cubic antiperovskite Sr3NAs was studied in PET-MAD-S 1.6 (machine-learned potential), where its volume equals 26 Å³/atom.
Experimentally, Mo (Im-3m) has a volume of 15.59 Å³/atom (diffraction). molybdenum in Im-3m was studied in DFT (PBE), where its volume equals 16 Å³/atom.
Within r2SCAN meta-GGA, AlInSb2 in P3m1 is found to have a volume of 32 Å³/atom.
Measurements on ZnSe (F-43m) at ambient pressure find a volume of 22.55 Å³/atom (diffraction). Within DFT (PBEsol), zinc-blende ZnSe (at a pressure of 2 GPa) is found to have a volume of 22 Å³/atom.
Experimentally, unstrained Ir3Hf (Pm-3m) has a volume of 15.23 Å³/atom (diffraction). Within DFT (PBEsol), L12 Ir3Hf (under biaxial strain of -1.2% in the (001) plane) is found to have a volume of 15 Å³/atom.
Measurements on CdS (P63mc) find a volume of 25.12 Å³/atom (diffraction). Within PET-OMat-S (machine-learned potential), greenockite (cadmium monosulfide) is found to have a volume of 26 Å³/atom.
Measurements on WC (P-6m2) at ambient pressure find a volume of 10.32 Å³/atom (diffraction). Within r2SCAN meta-GGA, hexagonal tungsten monocarbide (at a pressure of 5 GPa) is found to have a volume of 10 Å³/atom.
PdRuHfSi2 in I-4m2 was studied in PET-OMAD-S (machine-learned potential), where its volume equals 15 Å³/atom.
In experiments on Mg2Sn (Fm-3m), the volume is 25.73 Å³/atom (diffraction). cubic dimagnesium stannide was studied in DFT (PBEsol), where its volume equals 26 Å³/atom.
Within r2SCAN meta-GGA, WMo2Ru in Fm-3m is found to have a volume of 15 Å³/atom.
Experimentally, NbGa3 (I4/mmm) has a volume of 15.69 Å³/atom (diffraction). Within MACE-MPA-0 (machine-learned potential), NbGa3 in I4/mmm is found to have a volume of 16 Å³/atom.
Within DFT (PBEsol), BAlP2 in P-4m2 is found to have a volume of 16 Å³/atom.
Within r2SCAN meta-GGA, Rh2CaP2 in I4/mmm is found to have a volume of 16 Å³/atom.
Within r2SCAN meta-GGA, W7Ti in Im-3m is found to have a volume of 16 Å³/atom.
Within PET-OMat-S (machine-learned potential), Al2AsSb in P-4m2 (+1.2% uniaxial strain along [001]) is found to have a volume of 27 Å³/atom.
When unstrained InTe (Fm-3m) is measured, the volume is 29.22 Å³/atom (diffraction). Within CHGNet 0.3.0 (machine-learned potential), indium(II) telluride in Fm-3m (under biaxial strain of -3% in the (111) plane) is found to have a volume of 31 Å³/atom.
In experiments on unstrained MgB2 (P6/mmm), the volume is 9.68 Å³/atom (diffraction). Within DFT (PBEsol), hexagonal magnesium diboride (under biaxial strain of -2.4% in the (11-20) plane) is found to have a volume of 9 Å³/atom.
Rh3Cu in Pm-3m was studied in PET-OMAD-S (machine-learned potential), where its volume equals 13 Å³/atom.
As measured, unstrained LaAlGe (I41md) has a volume of 23.23 Å³/atom (diffraction). Within revPBE, lanthanum aluminum germanide in I41md (under biaxial strain of +3.6% in the (001) plane) is found to have a volume of 25 Å³/atom.
When PbTiO3 (P4mm) at ambient pressure is measured, the volume is 12.66 Å³/atom (90 K, diffraction). tetragonal perovskite lead(II) titanate (at a pressure of 12 GPa) was studied in DFT (PBE), where its volume equals 12 Å³/atom.
In the lab, Li2CN2 (I4/mmm) shows a volume of 11.78 Å³/atom (diffraction). Within PW91, dilithium cyanamide in I4/mmm is found to have a volume of 12 Å³/atom.
In the lab, Hg3Zr (Pm-3m) shows a volume of 20.79 Å³/atom (diffraction). Within PET-OMAD-S (machine-learned potential), Hg3Zr in Pm-3m is found to have a volume of 21 Å³/atom.
In experiments on Ag (Fm-3m) at ambient pressure, the volume is 17.05 Å³/atom (293 K, diffraction). Within DFT (PBEsol), Ag in Fm-3m (at 4.5 GPa) is found to have a volume of 16 Å³/atom.
In experiments on CaCN2 (R-3m), the volume is 14.54 Å³/atom (diffraction). calcium carbodiimide in R-3m was studied in DFT-LDA, where its volume equals 14 Å³/atom.
TaW2Nb in F-43m was studied in PBE+SOC, where its volume equals 17 Å³/atom.
In experiments on Ca (Fm-3m), the volume is 43.93 Å³/atom (298 K, diffraction). bcc calcium metal was studied in MEAM (force field), where its volume equals 43 Å³/atom.
Measurements on unstrained RhNaO2 (R-3m) find a volume of 10.75 Å³/atom (diffraction). Within revPBE, O3-RhNaO2 (under biaxial strain of -3% in the (0001) plane) is found to have a volume of 11 Å³/atom.
In experiments on SrS (Fm-3m) at ambient pressure, the volume is 27.27 Å³/atom (diffraction). B1 strontium monosulfide (at a pressure of 2 GPa) was studied in DFT-LDA, where its volume equals 25 Å³/atom.
When unstrained CaS (Fm-3m) is measured, the volume is 23.03 Å³/atom (diffraction). Within PET-OMat-S (machine-learned potential), rock-salt CaS in Fm-3m (+1.6% biaxial strain in the (111) plane) is found to have a volume of 24 Å³/atom.
As measured, unstrained SiC (6-layer polytype, P63mc) has a volume of 10.36 Å³/atom (diffraction). 6H-SiC in P63mc (+1.6% biaxial strain in the (11-20) plane) was studied in MEAM (force field), where its volume equals 11 Å³/atom.
In the lab, unstrained PtS (P42/mmc) shows a volume of 18.36 Å³/atom (diffraction). Within r²SCAN+rVV10, PtS in P42/mmc (-4.5% biaxial strain in the (001) plane) is found to have a volume of 18 Å³/atom.
TaAl5 in P6322 was studied in DFT-LDA, where its volume equals 16 Å³/atom.